Calculated properties

Task: estimate the hybrid DFT (HSE06) result for the (001) surface of EuI2 (space group Pbca) (8.1 Å film).
Answer: largest local magnetic moment (spin contribution) 6.986 μB

Q: What does HSEsol give for Mo substituting for Sb in Ba3MnSb2O9 (space group P-3m1) (1 in 4) (remark: doubtful)?
A: The largest local magnetic moment (spin contribution) is 4.528 μB.

Q: What does N12 give for B2Co2O5 (space group P-1)?
A: The largest local magnetic moment (spin contribution) is 2.558 μB.

Task: estimate the hybrid DFT (HSE06) result for a (100)-oriented film of As2BaNiTi (around 12 Å in thickness).
Answer: largest local magnetic moment (spin contribution) 0.851 μB

Q: What does DFT-PBEsol give for a (110)-oriented surface of IrMnSnTi (space group F-43m) (4.4 Å thick film) (remark: doubtful)?
A: The largest local magnetic moment (spin contribution) is 2.913 μB.

Task: estimate the HSE12s result for the (010) surface of La2ZnIrO6 (space group P21/c) (5.7 Å film).
Answer: largest local magnetic moment (spin contribution) 0.558 μB

Task: estimate the hybrid DFT (HSE06) result for Cl6CsInV (space group P312) (remark: not the ground state).
Answer: largest local magnetic moment (spin contribution) 2.615 μB

Q: What does DFT-PBEsol give for a (100)-oriented surface of AmClO (space group P4/nmm) (5.9 Å thick film)?
A: The largest local magnetic moment (spin contribution) is 5.410 μB.

Task: estimate the mTASK result for AlH6Pr (space group R-3m).
Answer: largest local magnetic moment (spin contribution) 1.845 μB

Task: estimate the DFT (r2SCAN) result for F6Li2MgMn (space group R3).
Answer: largest local magnetic moment (spin contribution) 4.399 μB

Task: estimate the hybrid DFT (HSE06) result for Cs2MgMnF6 (space group P4/mmm).
Answer: largest local magnetic moment (spin contribution) 4.294 μB

Q: What does MS-B86bl give for CdF6NiRb2 (space group Fm-3m) (remark: not the ground state)?
A: The largest local magnetic moment (spin contribution) is 1.742 μB.

Q: What does DFT (r2SCAN) give for FeLiO2 (space group Cmcm)?
A: The largest local magnetic moment (spin contribution) is 4.093 μB.
When FeLiO2 (tetragonal, I41/amd) is measured, the ordered moment is 4.5 μB (for Fe, 77 K).

Task: estimate the DFT (r2SCAN) result for FeO6YZn (space group P312).
Answer: largest local magnetic moment (spin contribution) 2.454 μB

Q: What does hybrid DFT (HSE06) give for NiCl2 (space group P63mc)?
A: The largest local magnetic moment (spin contribution) is 1.602 μB.
In experiments on NiCl2 (R-3m), the ordered moment is 2.11 μB (for Ni).

Task: estimate the hybrid DFT (HSE06) result for a (10-10)-oriented surface of Cl6CrNaTl2 (space group P-3m1) (17.9 Å thick film).
Answer: largest local magnetic moment (spin contribution) 2.878 μB

Task: estimate the hybrid DFT (HSE06) result for manganese at the iridium position (Mn_{Ir}) in Al4EuIrSi2 (space group P4/mmm) (1/4 substitution).
Answer: largest local magnetic moment (spin contribution) 6.916 μB

Task: estimate the HSE03 result for the (100) surface of LaFe2AlO6 (space group Imm2) (11.1 Å film).
Answer: largest local magnetic moment (spin contribution) 4.095 μB

Task: estimate the LDA (VWN) result for a (001) film of Tm (about 8 Å thick, with La for the outermost Tm).
Answer: largest local magnetic moment (spin contribution) 1.293 μB

Task: estimate the SCAN result for Mo2O10TiV (space group P4).
Answer: largest local magnetic moment (spin contribution) 0.948 μB

Q: What does HSE06+SOC give for CrGe2F6 (space group P-1)?
A: The largest local magnetic moment (spin contribution) is 3.752 μB and the maximum on-site orbital magnetic moment (absolute value) is 0.040 μB.

Q: What does DFT-PBEsol give for the (110) surface of Mg2Sc2Co (space group I4/mmm) (8.8 Å film)?
A: The largest local magnetic moment (spin contribution) is 0.000 μB.

Task: estimate the HISS result for a (11-20)-oriented surface of CrKSeTe (space group R3m) (3.9 Å thick film).
Answer: largest local magnetic moment (spin contribution) 3.409 μB

Task: estimate the hybrid DFT (HSE06) result for the (010) surface of AgNi2GaF8 (space group Cmmm) (10.1 Å film).
Answer: largest local magnetic moment (spin contribution) 1.802 μB

Task: estimate the DFT (r2SCAN) result for a neutral interstitial lithium atom (Li_{i}) in HfO8Ti2W (space group C2/m) (cell size N_atoms = 36).
Answer: largest local magnetic moment (spin contribution) 0.831 μB

Q: What does DFT-PBEsol give for a (100)-oriented surface of MnNbO4 (space group I-4m2) (3.9 Å thick film)?
A: The largest local magnetic moment (spin contribution) is 3.538 μB.

Task: estimate the DFT (r2SCAN) result for a (100)-oriented surface of BiBrMnS2 (space group C2/m) (12.5 Å thick film) (remark: not the ground state).
Answer: largest local magnetic moment (spin contribution) 4.495 μB

Q: What does hybrid DFT (HSE06) give for tetragonal spinel MnO4V2 (space group I41/amd) (remark: not the ground state)?
A: The largest local magnetic moment (spin contribution) is 4.527 μB.
Experiment gives MnO4V2 (Fd-3m) an ordered moment of 4.2 μB (for Mn, roughly, at 5 K, by neutron diffraction, on a powder).

Q: What does DFT (r2SCAN) give for iron at the indium position (Fe_{In}) in BIn2P3 (space group I-4m2) (1/10 substitution)?
A: The largest local magnetic moment (spin contribution) is 1.380 μB.

Q: What does RS-DDH give for a neutral missing astatine atom (v_{At}) in AtFr (space group Pm-3m) (cell size N_atoms = 32)?
A: The largest local magnetic moment (spin contribution) is 0.005 μB.

Q: What does hybrid DFT (HSE06) give for a (100) film of Fe2O3 (about 10 Å thick, with Co for the outermost Fe)?
A: The largest local magnetic moment (spin contribution) is 2.242 μB.

Q: What does r2SCAN+rVV10 give for MnO2S2Sr2Zn (space group Cm)?
A: The largest local magnetic moment (spin contribution) is 3.886 μB.